Calculated properties

## WMo5Al2 [P-4m2]
r2SCAN+D3(BJ)+SOC results
atomic volume: 15.0 Å³/atom

## Zn2CdHgS3Se [Pm], -2.4% isotropic strain within the (001) plane
HSE06 results
atomic volume: 22.9 Å³/atom

## Pt6AuBi [Fm-3m]
HSE06 results
atomic volume: 16.5 Å³/atom

## VPt [P4/mmm]
PBEsol results
atomic volume: 13.8 Å³/atom
measured: volume 14.08 Å³/atom (diffraction)

## SrAu2AgZn2 [P-3m1]
WC results
atomic volume: 20.1 Å³/atom

## Mg2AuRh [P4/mmm]
LDA results
atomic volume: 15.2 Å³/atom

## HfPt3S8 [P-3m1], -3% biaxial strain in the (0001) plane
MACE-MPA-0+D3(BJ) (machine-learned potential) results
atomic volume: 18.9 Å³/atom

## Hf3Te2Se [R32]
LDA results
atomic volume: 21.0 Å³/atom